{"compound": "Hf3Nb5Ru4", "space_group": "I4/mmm", "system": "-1% uniaxial strain along [001]", "method": "r2SCAN", "mean transverse strain [%]": 0.334}
{"compound": "KMgBi", "space_group": "P4/nmm", "method": "r2SCAN", "lowest optical phonon at the zone centre (negative if imaginary) [cm⁻¹]": 57.90, "mean lattice thermal conductivity at 300 K [W/(m K)]": 2.858, "lattice thermal conductivity across the c axis at 300 K [W/(m K)]": 3.776, "lattice thermal conductivity along the c axis at 300 K [W/(m K)]": 1.021, "mean lattice thermal conductivity at 300 K with a single isotope of each element [W/(m K)]": 2.895, "experiment": "thermal conductivity = 0.929 W/(m K) (single crystal, along c, 300 K, steady-state heater and sink), thermal conductivity = 3.4 W/(m K) (single crystal, in the basal plane, 300 K, steady-state heater and sink)"}
{"compound": "YGa4AlAs6", "space_group": "P3m1", "method": "LDA", "volume [Å³/atom]": 24}
{"compound": "intermetallic MnNi₇", "space_group": "Fm3̄m", "system": "under biaxial strain of -0.75% in the (001) plane", "method": "MEAM (force field)", "lowest optical phonon at the zone centre (negative if imaginary) [cm⁻¹]": 154.0}
{"compound": "GeTa3C3Sn", "space_group": "Amm2", "method": "vdW-DF-cx", "calculated band gap [eV]": 0.0}
{"compound": "barium calcium tungsten oxide Ba₂CaWO₆", "space_group": "C2/m", "system": "+1% [001] uniaxial strain", "method": "HSE06", "calculated smallest direct gap [eV]": 4.354, "experiment": "unstrained Ba2CaWO6 (I4/m): optical gap = 3.6 eV (at room temperature, from the onset of optical absorption)"}
{"compound": "Ti₂VCN₂", "space_group": "Imm2", "method": "r2SCAN", "volume [Å³/atom]": 9}
{"compound": "nickel cobalt sulfide NiCoS₂", "space_group": "P4̄m2", "method": "SCAN+rVV10", "formation energy [eV/atom]": -0.4}
{"compound": "CaY2Te3", "space_group": "P-3m1", "method": "rMS-RPBEl", "density of states within about 0.2 eV of the Fermi level [states/eV per atom]": 0.362}
{"compound": "Fe2AsPTe2", "space_group": "P-1", "method": "r2SCAN+rVV10", "volume [Å³/atom]": 17}
{"compound": "Zn₂SnGeN₄", "space_group": "I4̄", "system": "-0.5% [001] uniaxial strain", "method": "r2SCAN", "lowest optical phonon at the zone centre (negative if imaginary) [cm⁻¹]": 155.8, "mean lattice thermal conductivity at 300 K [W/(m K)]": 43.90, "lattice thermal conductivity across the c axis at 300 K [W/(m K)]": 42.59, "lattice thermal conductivity along the c axis at 300 K [W/(m K)]": 46.51, "mean lattice thermal conductivity at 300 K with a single isotope of each element [W/(m K)]": 47.53}
{"compound": "SnGeO₄", "space_group": "I4̄m2", "system": "under an applied pressure of 5 GPa", "method": "r2SCAN", "volume [Å³/atom]": 12}